Computed values

fluorite-type lanthanum dihydride (Fm-3m, cubic)
functional: r2SCAN
remark: without LO-TO splitting
highest-frequency Γ mode without LO–TO splitting: 963 cm-1

CdHgZnTe₃ (P3m1, trigonal)
functional: Stillinger-Weber (force field)
mean atomic volume: 31.9 Å³/atom

ordered InP₀.₂As₀.₈ (R3m, rhombohedral)
functional: PBEsol
mean atomic volume: 27.7 Å³/atom

BaCaRe₂H₁₈ (P-3m1, trigonal), ε_[0001] = +3.6%, uniaxial
functional: PBE
harmonic mean of the directional hole effective masses: 0.676 m₀
total energy per atom referenced to zero strain: 1.946 meV per atom
uniaxial stress σ (positive in tension): 2.380 GPa

BiMn₂ScO₆ (R3, rhombohedral), biaxially strained by -0.8% in the (0001) plane
functional: PBE
maximum site-projected spin moment: 3.986 Bohr magnetons
total energy per atom referenced to zero strain: 1.435 meV per atom
mean biaxial stress (tension positive): -2.295 GPa

BeZn₅S₅Te (P3m1, trigonal)
functional: MACE-MPA-0 (machine-learned potential)
isotropic shear modulus μ (Hill approximation): 31.10 GPa
polycrystalline Young's modulus (Hill): 80.81 GPa
C11: 113.4 GPa
C12: 51.71 GPa
C13: 36.40 GPa
C33: 127.3 GPa

HfTi₂N₂O (I4mm, tetragonal)
functional: PBEsol
formation energy: -2.07 eV atom⁻¹

Mg₂ZrO₄ (Imma, orthorhombic)
functional: PBEsol
mean atomic volume: 11.8 Å³/atom

TaNb₂N₃ (Amm2, orthorhombic), uniaxial [100] strain of +2%, laterally clamped
functional: PBE
average distance from each atom to its closest neighbor: 2.227 Å
shortest N–neighbor distance in the first coordination shell: 2.220 Å
longest N bond length in the first coordination shell: 2.244 Å

ordered GaP₀.₅As₀.₅ (Pmn2₁, orthorhombic), under biaxial strain of +2% in the (001) plane, other dimensions fixed
functional: LDA+SOC
harmonic mean of the directional hole effective masses: 0.091 m₀

bromargyrite (silver monobromide)
functional: revPBE+D3(BJ)
harmonic mean of the directional hole effective masses: 0.540 m₀
measured: hole mass 1.71 m_e (single crystal, polaron mass; one of two values from band anisotropy, cyclotron resonance)

TiTaVSi6 (P2), +2% uniaxial strain along [010]
functional: PET-MAD-S 1.6 (machine-learned potential)
total energy per atom referenced to zero strain: 5.675 meV per atom
uniaxial stress σ (positive in tension): 6.757 GPa

HfZrTa2O8 (Pm), -3% uniaxial strain along [100]
functional: PBEsol
electronic density of states near the Fermi level (within about 0.4 eV): 0.378 states/eV per atom
total energy per atom referenced to zero strain: 6.622 meV per atom
uniaxial stress σ (positive in tension): -6.601 GPa

Ta₃W₂C₅ (I4/mmm, tetragonal), biaxially strained by +1.6% in the (001) plane
functional: r2SCAN
electronic density of states near the Fermi level (within about 0.2 eV): 0.382 states/eV per atom

Ni4PdCuSn2 (R-3m)
functional: r2SCAN
electronic density of states near the Fermi level (within about 0.2 eV): 0.574 states/eV per atom

indium monoantimonide-I, ε_[001] = -2%, uniaxial
functional: PET-OMat-S (machine-learned potential)
softest optical mode frequency at q = 0 (negative if unstable): 160.6 cm-1

V₂SbTe (P-6m2, hexagonal), using the Cr₂SbTe cell parameters
functional: LDA
electronic density of states near the Fermi level (within about 0.2 eV): 1.194 states/eV per atom
mean carrier speed at the Fermi energy: 1.762 10⁵ m/s
spin polarization near E_F: 51.21 %
maximum site-projected spin moment: 1.360 Bohr magnetons

AlSi₂O₆ (C222, orthorhombic)
functional: PBE
electronic density of states near the Fermi level (within about 0.2 eV): 0.681 states/eV per atom

CaCu2Bi2 (P-3m1)
functional: PBEsol
formation energy: -0.14 eV atom⁻¹

CaCd₂P₂ (P-3m1, trigonal), P = 3 GPa
functional: r2SCAN
calculated E_g: 1.43 eV
measured: CaCd2P2 (P-3m1) at ambient pressure: band gap 1.58 eV (powder, photoluminescence)

Hf₂ZrVO₈ (Cmmm, orthorhombic), biaxially strained by -3.6% in the (001) plane
functional: HSE06
calculated E_g: 2.84 eV

B4P3N (P-43m)
functional: PBE
softest optical mode frequency at q = 0 (negative if unstable): 333.2 cm-1
n_e − n_o: 0.000

InGa₃TeSe₃ (P3m1, trigonal), P = 1.5 GPa
functional: PBE+D3(BJ)
calculated E_g: 0.00 eV

ZrTa₂C₂Si (P-3m1, trigonal)
functional: r2SCAN
remark: doubtful: it includes the strain energy of another functional's geometry
formation energy: -0.63 eV atom⁻¹

Pb2MoWO8 (I-4), -2% uniaxial strain along [110]
functional: PBE
remark: doubtful
electron band mass: 1.27 m₀

ordered In₀.₈Al₀.₂P (Imm2, orthorhombic)
functional: PET-OMat-S (machine-learned potential)
remark: without LO-TO splitting
highest-frequency Γ mode without LO–TO splitting: 403 cm-1

NbSSe, free-standing 2D crystal
functional: r2SCAN
remark: doubtful
work function: 5.74 eV

RbK₂Mn₂F₇ (I4/mmm, tetragonal), biaxially strained by +1.5% in the (001) plane
functional: PBE
remark: not the ground state
electron band mass: 0.52 m₀

Li₄InVO₆ (Cm, monoclinic), under biaxial strain of +1% in the (001) plane, other dimensions fixed
functional: PBE
total energy per atom referenced to zero strain: 0.918 meV per atom
mean biaxial stress (tension positive): 1.183 GPa

elpasolite dipotassium sodium aluminum hexafluoride, biaxially strained by +3% in the (110) plane
functional: revPBE+D3(BJ)
mean atomic volume: 14.4 Å³/atom
measured: unstrained K2NaAlF6 (Fm-3m): volume 13.36 Å³/atom (diffraction)

LaLuTa₂O₈ (C2, monoclinic), biaxially strained by -2.4% in the (100) plane
functional: PBEsol
longest O bond length in the first coordination shell: 1.959 Å
ε_⊥ (normal to the (100) plane): 1.927 %

CsAlSiO₄ (P6₃, hexagonal)
functional: PBE
electron band mass: 0.44 m₀